{"formula": "Cr3MnSi4", "sg": "R3", "case": "-0.8% biaxial strain in the (0001) plane", "xc": "DFT-LDA", "volume [Å³/atom]": 11}
{"formula": "NiFe3B2", "sg": "#42", "xc": "DFT-LDA", "volume [Å³/atom]": 8}
{"formula": "Fe3Mn", "sg": "#187", "xc": "GGA-PBEsol", "volume [Å³/atom]": 10}
{"formula": "WMo3STe7", "sg": "Pm", "xc": "rev-vdW-DF2", "volume [Å³/atom]": 25}
{"formula": "YCl3", "sg": "#221", "xc": "PET-OMat-S (machine-learned potential)", "volume [Å³/atom]": 37, "experiment": "YCl3 (C2/m): volume 31.05 Å³/atom (diffraction)"}
{"formula": "GaScY2N4", "sg": "#166", "xc": "GGA-PBEsol", "volume [Å³/atom]": 12}
{"formula": "Co4YB", "sg": "#191", "case": "spin-restricted", "xc": "GGA-PBEsol", "volume [Å³/atom]": 12, "experiment": "Co4YB (P6/mmm): volume 12.54 Å³/atom (diffraction)"}
{"formula": "Pd2LaSi", "sg": "#166", "xc": "PW91", "volume [Å³/atom]": 20}
{"formula": "B3NP2", "sg": "Imm2", "case": "+2% biaxial strain in the (100) plane", "xc": "PET-OMAD-S (machine-learned potential)", "volume [Å³/atom]": 10}
{"formula": "Nb2ScAgO7", "sg": "#119", "case": "P = 2.5 GPa", "xc": "GGA-PBE", "volume [Å³/atom]": 14}
{"formula": "Ga2Fe15Y2", "sg": "#166", "xc": "GGA-PBE", "volume [Å³/atom]": 13}
{"formula": "PdPtRb4C4", "sg": "#164", "case": "ε_biax = -1.5% in the (0001) plane", "xc": "PET-MAD-S 1.6 (machine-learned potential)", "volume [Å³/atom]": 25}
{"formula": "CuAl7", "sg": "C2/m", "case": "-2.4% biaxial strain in the (001) plane", "xc": "GGA-PBEsol", "volume [Å³/atom]": 15}
{"formula": "Cr4LuSi8", "sg": "#139", "xc": "GGA-PBE", "volume [Å³/atom]": 13}
{"formula": "BiFe2AsO6", "sg": "#146", "xc": "PET-OMat-S (machine-learned potential)", "volume [Å³/atom]": 13}
{"formula": "Ba3ZrTi2O9", "sg": "P4mm", "xc": "GGA-PBEsol", "volume [Å³/atom]": 13}